Calculated properties

compound  symmetry  system  theory  remark  result  measured
ScNiAs (scandium nickel arsenide)  F-43m  -  PBEsol  -  lowest optical phonon at the zone centre (negative if imaginary) 217.6 cm⁻¹; birefringence (extraordinary less ordinary index) 0.000  -
CdCo2P2 (cadmium cobalt phosphide)  I4/mmm  under biaxial strain of +1.5% in the (100) plane, other dimensions fixed  MACE-MPA-0 (machine-learned potential)  -  lowest optical phonon at the zone centre (negative if imaginary) 102.3 cm⁻¹  -
Zr3S2Se4  R3  -2% [0001] uniaxial strain  PET-OMat-S+D3(BJ) (machine-learned potential)  -  lowest optical phonon at the zone centre (negative if imaginary) 70.43 cm⁻¹  -
Zn-Al compound Zn3Al  C2/m  -  HSE06  -  lowest optical phonon at the zone centre (negative if imaginary) 76.76 cm⁻¹  -
B19 TiAu  Pmma  -3% biaxial strain in the (100) plane, other dimensions held  r2SCAN  -  lowest optical phonon at the zone centre (negative if imaginary) 78.85 cm⁻¹  -
YScSi2  Amm2  on the lattice of YScGe2  HSE06  -  lowest optical phonon at the zone centre (negative if imaginary) 168.0 cm⁻¹  -
BSeF  Amm2  -  PET-MAD-S 1.6+D3(BJ) (machine-learned potential)  -  lowest optical phonon at the zone centre (negative if imaginary) 66.36 cm⁻¹  -
Hf3Se5Te  P3m1  -  r2SCAN+D3(BJ)  -  lowest optical phonon at the zone centre (negative if imaginary) 17.19 cm⁻¹  -
AuCuAl2O4 (gold copper aluminum oxide)  P-6m2  P = 4 GPa  PET-OMAD-S (machine-learned potential)  -  lowest optical phonon at the zone centre (negative if imaginary) 70.55 cm⁻¹  -
LiPr2S3H  Immm  -  MACE-MPA-0 (machine-learned potential)  -  lowest optical phonon at the zone centre (negative if imaginary) -258.0 cm⁻¹  -
MgWSe4 (magnesium tungsten selenide)  P2/c  -  PBEsol  -  lowest optical phonon at the zone centre (negative if imaginary) 33.12 cm⁻¹  -
Pt2AgCu5  I4/mmm  -  PET-OMAD-S (machine-learned potential)  -  lowest optical phonon at the zone centre (negative if imaginary) 12.52 cm⁻¹  -
GaBiO4  Cmmm  -  r2SCAN  doubtful  lowest optical phonon at the zone centre (negative if imaginary) 91.24 cm⁻¹  -
Ti2Se  P63/mmc  -  PBEsol  -  lowest optical phonon at the zone centre (negative if imaginary) 97.42 cm⁻¹  -
CuIn2PSe2  I-4m2  at 8 GPa  r2SCAN  doubtful  lowest optical phonon at the zone centre (negative if imaginary) 34.34 cm⁻¹  -
RhPt2Zn  Cmmm  -3% biaxial strain in the (001) plane  HSE06  -  lowest optical phonon at the zone centre (negative if imaginary) 80.32 cm⁻¹  -
SnTe3 (tin telluride)  P4/mmm  -  PBEsol  doubtful  lowest optical phonon at the zone centre (negative if imaginary) 38.88 cm⁻¹  -
rubidium lithium sulfate  F-43m  -  vdW-DF2  -  lowest optical phonon at the zone centre (negative if imaginary) -90.76 cm⁻¹  -
CdPbSn2Te4 (cadmium lead tin telluride)  P2/m  -  PBEsol  -  lowest optical phonon at the zone centre (negative if imaginary) 26.32 cm⁻¹  -
SnGeSe4  C2  -  HSE06  -  lowest optical phonon at the zone centre (negative if imaginary) 48.42 cm⁻¹  -
WIr4Al3  P4/mmm  -  PBEsol  -  lowest optical phonon at the zone centre (negative if imaginary) 71.66 cm⁻¹; resistivity from phonons at 300 K (in the basal plane) 10.80 μΩ cm; resistivity from phonons at 300 K (along c) 10.93 μΩ cm; electron-phonon coupling constant λ 0.537; electrons' mean free path at 300 K 24.23 nm  -
trigonal selenium  P3_121  P = 4 GPa  rev-vdW-DF2  -  lowest optical phonon at the zone centre (negative if imaginary) 137.9 cm⁻¹; mean lattice thermal conductivity at 300 K 5.200 W/(m K); lattice thermal conductivity across the c axis at 300 K 4.092 W/(m K); lattice thermal conductivity along the c axis at 300 K 7.415 W/(m K); mean lattice thermal conductivity at 300 K with a single isotope of each element 5.366 W/(m K)  Se (P3121) at ambient pressure: thermal conductivity 0.0137 W/(cm K) (in the basal plane, 273.2 K), thermal conductivity 4.52 W/(m K) (along c, 300 K, compiled reference value); Se (hexagonal, P3121) at ambient pressure: thermal conductivity 0.02 W/(cm K) (300 K)
Sr-Ca-La-Rh compound SrCaLa2Rh  P4/mmm  -  HSE06  -  lowest optical phonon at the zone centre (negative if imaginary) 57.24 cm⁻¹  -
stannite CZGS  I-42m  -  SG4  -  lowest optical phonon at the zone centre (negative if imaginary) 75.84 cm⁻¹  -
La-Co-Rh-Ni compound La2CoRh2Ni  C2/m  -0.8% [010] uniaxial strain  PBEsol  -  lowest optical phonon at the zone centre (negative if imaginary) 86.02 cm⁻¹  -
Zr2CuB2 (zirconium copper boride)  Cmmm  -  PET-OMAD-S (machine-learned potential)  -  lowest optical phonon at the zone centre (negative if imaginary) 129.4 cm⁻¹  -
GeSbTe3  R3m  ε = -2.4% along [1-100], all other strain components zero  rVV10  -  lowest optical phonon at the zone centre (negative if imaginary) 39.80 cm⁻¹  -
Zn3SnS4 (zinc tin sulfide)  I-42m  -  PET-OMat-S (machine-learned potential)  -  lowest optical phonon at the zone centre (negative if imaginary) 18.88 cm⁻¹  -
ordered PtS1.5Te0.5  P3m1  +3% (0001) biaxial strain  rVV10  -  lowest optical phonon at the zone centre (negative if imaginary) 37.62 cm⁻¹  -
AgHg2GaSe2S2  Cm  on the lattice of AgHg2InSe2S2  PBEsol  -  lowest optical phonon at the zone centre (negative if imaginary) 25.71 cm⁻¹  -
CdZn2Te3 (cadmium zinc telluride)  Cc  +0.75% (001) biaxial strain  PBEsol  -  lowest optical phonon at the zone centre (negative if imaginary) 35.40 cm⁻¹  -
RhAl3  Pm-3n  -  LDA  -  lowest optical phonon at the zone centre (negative if imaginary) 121.5 cm⁻¹  -